Computed values

* monoclinic Ag3BiS4 in #12: HSE06 calculated band gap 0.00 eV
* orthorhombic BrCl2F4IK4 in #38: LAK (remark: doubtful: it includes the strain energy of another functional's geometry) energy of mixing from K2BrClF2 and K2IClF2 in the I4mm structure -1.444 meV/atom
* cubic AuCl3CsK3 in #221, under biaxial strain of +1.5% in the (111) plane: LDA volume 32.9 Å³ per atom
* monoclinic PbSeSn2Te2 in #5: LDA (remark: doubtful: it includes the strain energy of another functional's geometry) formation energy -0.31 eV per atom
* tetragonal Mo5Nb3 in #115: MS0 density of states within about 0.2 eV of the Fermi level 0.531 states/eV per atom
* chalcopyrite GeMgP2, uniaxially strained by +0.8% along [001]: r2SCAN volume 22.1 Å³ per atom
* Ni2Bi in Fd-3m: TPSS net magnetic moment 0.25 μB per atom
* MgSeO4 in I-4, +0.75% biaxial strain in the (001) plane: MS0 volume 18.6 Å³ per atom
* tetragonal NbTa2W3 in #123: PBEsol+DMFT calculated band gap 0.00 eV
* tetragonal Al3BaZn in #107: r2SCAN density 4.149 g/cm³, mean distance to the nearest neighbour 2.823 Å, lattice constant a 4.434 Å, lattice constant c 11.55 Å, mean distance from the Al site to its first shell of neighbours 2.707 Å
* rhombohedral CsKO in #160: TASK mean electron effective mass 0.55 electron masses
* rhombohedral PSi in #166, under 3 GPa pressure: LDA volume 18.3 Å³ per atom [measured: PSi (Cmc21) at ambient pressure: volume = 20.64 Å³/atom (293 K, diffraction)]
* Cd2MgS2Te in Imm2: PBEsol (remark: doubtful) static dielectric constant 9.5
* Ca2Ag3Sn in R-3m: SevenNet-l3i5 (machine-learned potential) (remark: without LO-TO splitting) highest zone-center phonon frequency 150 cm⁻¹
* orthorhombic GeSiTi in #44: r2SCAN lattice constant a 3.024 Å, lattice constant b 3.474 Å, lattice constant c 8.549 Å, density 5.493 g/cm³, mean distance to the nearest neighbour 2.694 Å
* Mg2SiGeAs4 in I-4: r2SCAN mean electron effective mass 0.52 electron masses
* tetragonal GdO4V in #125, uniaxially strained by -2% along [110]: HISS net magnetic moment 1.17 μB per atom
* rhombohedral MoTa4 in #166, uniaxially strained by +1.5% along [11-20]: HISS volume 17.6 Å³ per atom
* AgHg2AlTe4 in I-42m: HSE06 calculated smallest direct gap 0.918 eV
* hexagonal Cu3Ir2Pt in #187, under biaxial strain of +0.75% in the (0001) plane: r2SCAN lowest optical phonon at the zone centre (negative if imaginary) 41.62 cm⁻¹
* BaCu4As2 in Cmmm, at 15 GPa: LDA calculated band gap 0.00 eV
* CsBaF3 in R3c: PBEsol static dielectric constant 9.3
* stannite CdCu2GeSe4: evGW0@r2SCAN calculated band gap 0.41 eV [measured: band gap = 1.29 eV (α, stannite type)]
* tetragonal Al5Si3Sr2 in #115: optB88-vdW (remark: doubtful: it includes the strain energy of another functional's geometry) formation energy -0.23 eV per atom
* La2GaGe in Fm-3m: HISS+SOC volume 26.7 Å³ per atom
* rhombohedral O6PbRuSc2 in #146, under biaxial strain of -1% in the (0001) plane: PBEsol net magnetic moment 0.20 μB per atom
* monoclinic BaCa4P4Sr in #12: PBEsol (remark: doubtful) hole mass (harmonic mean over directions) 0.768 m_e
* Rb6Au2IBr3 in C2: r2SCAN+D4 mean electron effective mass 0.76 electron masses
* NaZnP in P63/mmc: PBEsol volume 19.7 Å³ per atom
* Ba3Mg2Cu2As4 in P-3m1: TASK mean electron effective mass 0.74 electron masses
* rhombohedral C4MoNb2V in #160: BEEF-vdW density of states within about 0.2 eV of the Fermi level 0.485 states/eV per atom
* rhombohedral Ca2Cu3Si in #166: r2SCAN resistivity times mean free path, ρλ (along c) 9.946 10⁻¹⁶ Ω m²